DFT results

1. β-VO(PO4) (Pnma): r²SCAN+rVV10 V/N 11.6 Å³/atom [experimental value: volume = 11.87 Å³/atom (diffraction)]
2. Ni2Th3N5 (Immm): DFT-r2SCAN V/N 13.6 Å³/atom
3. hexagonal CsPd3Pb5 (P6/mmm, No. 191): r²SCAN+rVV10 V/N 28.0 Å³/atom
4. cubic LaPt4In (F-43m, No. 216): r²SCAN+rVV10 V/N 18.8 Å³/atom
5. monoclinic ordered AgGaTe1.2S0.8 (P2, No. 3): r²SCAN+rVV10 V/N 26.2 Å³/atom
6. orthorhombic Na2FeO4 (Cmcm, No. 63): r²SCAN+U V/N 13.4 Å³/atom
7. TiNiSb (F-43m): r²SCAN+rVV10 V/N 17.0 Å³/atom [experimental value: volume = 16.92 Å³/atom (diffraction)]
8. LiMg2Si (Fm-3m): DFT-r2SCAN V/N 17.8 Å³/atom
9. Na2SnSe2 (Pnma): DFT-r2SCAN V/N 27.7 Å³/atom
10. hexagonal SmPdZn (P-62m, No. 189): DFT-r2SCAN V/N 20.2 Å³/atom
11. fluorite-type YH2: DFT-PBE V/N 11.8 Å³/atom [experimental value: volume = 12.02 Å³/atom (diffraction)]
12. monoclinic K5LiSc6Cl12F12 (P21, No. 4): DFT-r2SCAN V/N 22.0 Å³/atom
13. hexagonal PbCuI3 (P63mc, No. 186): r²SCAN+rVV10 V/N 35.6 Å³/atom
14. tetragonal Sr2Pt2BBr2 (I4/mmm, No. 139): DFT-r2SCAN V/N 24.0 Å³/atom
15. Hf2NiGa8 (P4/mmm): DFT-r2SCAN V/N 16.2 Å³/atom
16. monoclinic Y3CNF2 (P21/m, No. 11): DFT-r2SCAN V/N 14.7 Å³/atom
17. alpha-Al2O3 (R-3c, No. 167): r²SCAN+rVV10 V/N 8.5 Å³/atom [experimental value: volume = 8.48 Å³/atom (diffraction)]
18. UCo (Pm-3m): DFT-r2SCAN V/N 18.0 Å³/atom [experimental value: UCo (I213): volume = 16.05 Å³/atom (diffraction)]
19. trigonal CaAlSiH (P3m1, No. 156): DFT-r2SCAN V/N 17.4 Å³/atom
20. orthorhombic YTeCl (Pmmn, No. 59): vdW-DF-cx V/N 32.4 Å³/atom
21. trigonal K2Si4O9 (P-3, No. 147): r²SCAN+rVV10 V/N 15.8 Å³/atom [experimental value: K2Si4O9 (P63/m): volume = 12.00 Å³/atom (diffraction)]
22. hexagonal HfRuGe (P-62m, No. 189): DFT-r2SCAN V/N 16.2 Å³/atom
23. cubic Tl2SnCl6 (Fm-3m, No. 225): r²SCAN+rVV10 V/N 26.7 Å³/atom [experimental value: volume = 27.53 Å³/atom (diffraction)]
24. tetragonal ThMnGe (P4/nmm, No. 129): DFT-PBE V/N 20.8 Å³/atom
25. tetragonal Sb(PO4)F2 (P4/n, No. 85): DFT-r2SCAN V/N 16.4 Å³/atom
26. tetragonal LuCu4Al8 (I4/mmm, No. 139): DFT-r2SCAN V/N 14.8 Å³/atom
27. polar Dion–Jacobson phase CsNdNb2O7: DFT-r2SCAN V/N 15.3 Å³/atom [experimental value: volume = 15.13 Å³/atom (diffraction)]
28. Cs3IrF6 (C2/m): DFT-r2SCAN V/N 21.6 Å³/atom
29. Ba2As (I4/mmm): r²SCAN+rVV10 V/N 37.1 Å³/atom [experimental value: volume = 38.07 Å³/atom (diffraction)]
30. gamma-NaAlO2: DFT-r2SCAN V/N 12.4 Å³/atom
31. rock salt CsH (Fm-3m, No. 225): DFT-r2SCAN V/N 32.5 Å³/atom [experimental value: volume = 32.40 Å³/atom (diffraction)]
32. trigonal SrZn2As2 (P-3m1, No. 164): DFT-r2SCAN V/N 22.4 Å³/atom